formula; symmetry; case; theory; calculated smallest direct gap [eV]; lab value
tetragonal rutile SnO₂; -; biaxially strained by -1% in the (001) plane; GGA-PBEsol; 1.007; unstrained SnO2 (P42/mnm): band gap = 3.54 eV
LiPN₂; I4̄2d, tetragonal; P = 15 GPa; PBE0@PBE; 6.413; -
hexagonal diamond Si; -; -; GGA-PBE; 1.076; Si (diamond, Fd-3m): smallest direct gap = 3.4 eV (approximate)
HgZn₂S₃; P3m1, trigonal; -; WC; 0.616; -
zinc-blende ZnS; -; biaxially strained by +1.5% in the (001) plane; GGA-PBE; 2.098; unstrained ZnS (sphalerite, F-43m): band gap = 3.6 eV (at Γ)
antifluorite K₂Se; Fm3̄m, cubic; P = 2 GPa; PBE+SOC; 2.585; -
ordered In₀.₅Al₀.₅N; P3m1, trigonal; -; HSE06@PBE; 2.052; In0.5Al0.5N (alloy, wurtzite, P63mc): optical gap = 2.56 eV (film, sputtered on sapphire, degenerate n-type 10^20-10^21 cm-3, Burstein-Moss shifted)
CuAu-ordered InGaP2; P-4m2; -; GGA-PBE; 0.987; Ga0.5In0.5P (alloy, F-43m): band gap = 1.9 eV (298 K, direct, random alloy (disordered Ga/In))
rock-salt LiI; -; -; HSE06@PBE; 5.458; band gap = 6.1 eV (rock salt, mostly low-temperature values)
ScInGaN₃; P3m1, trigonal; -; GW (G₀W₀@PBEsol); 2.580; -
zinc-blende GaAs; F4̄3m, cubic; -; GW (G₀W₀@PBE); 1.338; band gap = 1.42 eV (zincblende, 300 K, spectroscopic ellipsometry)
ordered ZnS₀.₅Te₀.₅; R3m, rhombohedral; -1% [0001] uniaxial strain; PBE+U; 0.507; -
ordered Mg₀.₅Cd₀.₅S; P3m1, trigonal; -; DFT-LDA; 1.905; -
ordered Ga₀.₅Al₀.₅N; P4/mmm, tetragonal; biaxially strained by -1.2% in the (001) plane; PBE+D3; 2.325; -
wurtzite AlN; P6₃mc, hexagonal; biaxially strained by +2% in the (0001) plane; GW (G₀W₀@PBE); 5.302; unstrained AlN (2H, P63mc): band gap = 6.2 eV (300 K)
orthorhombic FeSe₂; -; -2% [001] uniaxial strain; HSEsol; 1.929; -